r2SCAN+U gives NaFe₃TiO₇ (#5) a crystal density of 3.68 g/cm³ and an E_compound − E_competing phases of 64 meV/atom.

r²SCAN gives Li3(BF4)F2 (P-3m1) an E_form of -3.05 eV per atom.

r2SCAN+U gives Mn7O6Br2 (P-4m2) a crystal density of 4.38 g/cm³ and an E_compound − E_competing phases of 53 meV/atom.

r²SCAN gives TaMn₆Ir₆ (#65) a largest atomic magnetic moment of 3.80 Bohr magnetons, a volume magnetization μ_0M of 0.00 T, a magnitude of the spin polarization at the Fermi level of 0.0 % and an energetic preference for ferromagnetism over the lowest-lying alternative ordering of -388 meV per magnetic atom.

r²SCAN gives MnAg4 (P-3m1) a net magnetization of 0.00 μB per atom.

HSE06 gives Li₂CuN (#191) a computed E_gap of 0.56 eV.

Experimentally, K3Mn2F7 (I4/mmm) has a Néel temperature of 58.3 K. r2SCAN+U fit to orders, Monte Carlo predicts that K3Mn2F7 (I4/mmm) (transition: Néel) has a T_N from exchange constants fitted to spin-configuration energies of 56 K.

r2SCAN+U predicts that CrVMo₂O₆ (#146) (remark: the magnetic order is undecided) has a net magnetization of 0.00 μB per atom.

r2SCAN+rVV10 predicts that NaAg3Te2 (P321) has an E_form of -0.29 eV per atom.

HSE06 gives LuAP perovskite an atomic volume of 9.9 Å³ per atom.

r²SCAN gives Y₃Hg₂ (#127) an E_form of -0.50 eV per atom.

r²SCAN gives LiCo(CO3)2 (R-3) a crystal density of 3.63 g/cm³, an E_compound − E_competing phases of -12 meV/atom and an atomization energy per atom of 5.42 eV per atom.

r²SCAN gives Rb3TaS4 (I-43m) a net magnetization of 0.00 μB per atom.

r2SCAN+rVV10 predicts that Sc2Al2CO4 (R3m) has an E_form of -2.88 eV per atom.

PBE predicts that TmAuSi (#194) (remark: 4f moments left out) has a net magnetization of 0.00 μB per atom.

HSE06 gives YAuS₂ (#166) a computed lowest direct bandgap of 2.60 eV.

r2SCAN+U predicts that Mo2O5 (C2/c) has a largest atomic magnetic moment of 0.44 Bohr magnetons, a volume magnetization μ_0M of 0.00 T and an energetic preference for ferromagnetism over the lowest-lying alternative ordering of -9 meV per magnetic atom.

r²SCAN gives potassium tetrachloroplatinate (#123) a computed E_gap of 2.17 eV.

r²SCAN gives Hg₄SO₄ (#66) an E_form of -0.73 eV per atom.

HSE06 under pressure (with r2SCAN's cells and pressures) predicts that Cs₂AgTaSe₄ (#5) has a volume deformation potential a_V of the HSE06 gap of 0.31 eV and a HSE06 volume deformation potential of the minimum direct band gap of 0.40 eV.

r²SCAN predicts that W3ReB4 (Imm2) (no spin) has an E_form of -0.29 eV per atom.

r2SCAN+U, with Eu²⁺ and U = 5 eV gives EuMgHF₃ (#36) a r2SCAN+U energy of the lowest unoccupied 4f state of 12.5 eV and an energy position of the topmost occupied 4f state from r²SCAN+U of 1.9 eV.

r²SCAN predicts that lutetium monogermanide (#62) has an atomic volume of 20.9 Å³ per atom.

r2SCAN+rVV10 gives Cs₃Ag₃P₂ (#166) an E_form of -0.41 eV per atom.